| formula | space group | theory | result | measured |
|---|---|---|---|---|
| Ta2RhPt6 | No. 12 | r²SCAN | formation energy per atom -0.66 eV/atom | - |
| ScTaRuIr | No. 216 | r²SCAN | unscreened Drude plasma frequency ħω_p 4.85 eV; energy of the lowest-lying plasmon 14.22 eV; solar absorptance αs (opaque) 46 %; T_vis of a 10 nm film 25 %; mean imaginary part of the interband dielectric function from 800 to 2500 nm 27 | - |
| Tl2AgCuBr5 | Cmc21 | r2SCAN+U+rVV10 | resistivity × MFP, worst axis 341 ×10⁻¹⁶ Ω m²; transport spin polarisation -24 % | - |
| La2PtSe | R-3m | r2SCAN+rVV10 | compression modulus 72 GPa | - |
| Cs4Mo5O15(P2O7) | No. 20 | r²SCAN | O 2p PDOS per atom integrated over occupied states 4.8; VBM-referenced center of mass of the occupied O 2p partial DOS -2.13 eV | - |
| Ra2YCr3O8 | No. 123 | r2SCAN+U | reflectance (λ = 450 nm) 19 %; reflectance (λ = 550 nm) 19 %; reflectance (λ = 633 nm) 17 %; reflectance (λ = 650 nm) 17 % | - |
| MgRhAs | P4/nmm | r²SCAN | EFG Vzz (As) -12.1 ×10²¹ V/m²; electric field gradient asymmetry η at the arsenic nucleus 0.00; As quadrupolar coupling magnitude 91.1 MHz; highest zero-field quadrupole resonance frequency of the As nuclei 45.6 MHz | - |
| La3B2N5 | P21/c | r2SCAN + spin-orbit coupling | valence-band spin splitting 0.00 meV; valence-band spin-splitting constant 0.00 eV Å; conduction-band spin splitting 0.00 meV; conduction-band spin-splitting coefficient α 0.00 eV Å | - |
| La3PdSi3 | No. 44 | r²SCAN | average Bader volume of La 24.3 Å3; average Bader volume of Pd 23.4 Å3; average Bader volume of Si 25.1 Å3 | - |
| CsAgMnTe3 | No. 11 | r2SCAN+rVV10 | plasma energy 1.52 eV; rms band velocity at the Fermi level 2.59 ×10⁵ m/s; interconnect figure of merit ρλ 65.0 ×10⁻¹⁶ Ω m²; ωp,min 0.52 eV; highest plasma frequency ωp in any direction 2.23 eV; ρλ along the most favorable axis 33.4 ×10⁻¹⁶ Ω m² | - |
| PdAg2Bi | No. 216 | r²SCAN | formation energy per atom -0.03 eV/atom | - |
| BaAgAu4Sn2 | No. 166 | r²SCAN | Bader partial charge averaged over Ba sites 1.37 e; Bader partial charge averaged over Ag sites 0.22 e; Bader partial charge averaged over Au sites -0.68 e; Bader partial charge averaged over Sn sites 0.57 e | - |
| Zr3Ru2Ag | No. 123 | r²SCAN | closest Zr–Ru contact distance 2.81 Å; closest Zr–Ag contact distance 3.00 Å | - |
| MnFePtAl | No. 216 | r²SCAN | Al 3p PDOS per atom integrated over occupied states 2.6; DOS-weighted average of E − EF over occupied Al 3p states -3.93 eV | - |
| Pd5Au4Zn | P4/mmm | r²SCAN | palladium 4d density of states at the Fermi energy per eV per palladium atom 0.45; gold 5d density of states at the Fermi energy per eV per gold atom 0.14; zinc 3d density of states at the Fermi energy per eV per zinc atom 0.006 | - |
| Ba3Pd2Sb3 | No. 63 | r2SCAN+rVV10 | formation energy per atom -1.06 eV/atom | - |
| Mg2NiO4 | No. 74 | r2SCAN+U | VB1–VB2 splitting 0.11 eV | - |
| C7H3Cl2NO4 | No. 2 | HSE | calculated smallest direct band-gap energy Eg,dir 3.38 eV; calculated band gap in the presence of spin-orbit coupling 3.36 eV | - |
| Ba3LaS4 | Cmmm | r2SCAN+rVV10 | EFG Vzz (La) 2.76 ×10²¹ V/m²; electric field gradient asymmetry η at the lanthanum nucleus 0.50; La quadrupolar coupling magnitude 13.7 MHz; highest zero-field quadrupole resonance frequency of the La nuclei 2.87 MHz | - |
| CuHg2InSe4 | No. 8 | r2SCAN+rVV10 | B/G ratio 3.28; longitudinal elastic wave velocity (vl) 3.28 km s⁻¹; sound velocity vT (shear mode) 1.52 km s⁻¹; average sound velocity 1.72 km s⁻¹; Debye temperature 172 K; minimum lattice thermal conductivity κ_min 0.40 W/(m·K) | - |
| Sc6ZrS8 | No. 225 | r²SCAN | EFG Vzz (Sc) -0.71 ×10²¹ V/m²; electric field gradient asymmetry η at the scandium nucleus 0.40; Sc quadrupolar coupling magnitude 3.80 MHz; highest zero-field quadrupole resonance frequency of the Sc nuclei 0.801 MHz; EFG Vzz (Zr) 0.00 ×10²¹ V/m² | - |
| C6H8N4 | Pna21 | r2SCAN+rVV10 | electron band mass 2.00 m₀ | - |
| lead sulphide | No. 194 | r2SCAN+rVV10 | formation energy per atom -0.60 eV/atom | PbS (Fm-3m): formation enthalpy -98.13 kJ/mol (powder, 298 K, oxide melt drop solution calorimetry) |
| Ti3Ni20B6 | Fm-3m | r²SCAN | Ti 3d PDOS per atom integrated over occupied states 2.9; DOS-weighted average of E − EF over occupied Ti 3d states -2.72 eV; Ni 3d PDOS per atom integrated over occupied states 8.8; DOS-weighted average of E − EF over occupied Ni 3d states -2.35 eV; B 2p PDOS per atom integrated over occupied states 2.9; DOS-weighted average of E − EF over occupied B 2p states -4.84 eV | - |
| Co2Sn3S3 | No. 148 | r²SCAN | compression modulus 99 GPa | - |
| Ba3CuTc2O9 | C2/m | HSE | calculated band gap 0.93 eV | - |
| Pt5B2 | C2/c | r²SCAN | average Bader volume of Pt 15.8 Å3; average Bader volume of B 5.8 Å3 | - |
| Y4RhIn12 | No. 229 | r²SCAN | average Bader volume of Y 17.8 Å3; average Bader volume of Rh 21.8 Å3; average Bader volume of In 26.1 Å3 | - |
| K2LiFeCl6 | No. 225 | r2SCAN+U | net spin moment 0.00 μB per atom | - |
| C16H28N2O5 | No. 1 | r2SCAN+rVV10 shifted to the HSE06 gap | direct absorption edge (α = 1 μm⁻¹) 5.14 eV; calculated absorption threshold measured from the band-gap energy 0.02 eV; direct absorption edge (α = 10 μm⁻¹) 5.86 eV; linear absorption coefficient (direct transitions, 589 nm) 0.00 per μm; photovoltaic efficiency limit of a 0.5 μm film from direct optical transitions 0.0 % | - |
| NiCoSe4 | C2/m | r2SCAN+rVV10 | shear elastic modulus 26.6 GPa; elastic modulus 70.1 GPa; negative ratio of transverse to axial strain 0.32; density 6.71 g/cm^3; K 53.9 GPa; universal anisotropy index (5G_V/GR + KV/KR − 6) 1.9 | - |
| TiPt6Al | P4/mmm | r²SCAN | average Bader volume of Ti 8.7 Å3; average Bader volume of Pt 17.5 Å3; average Bader volume of Al 5.4 Å3 | - |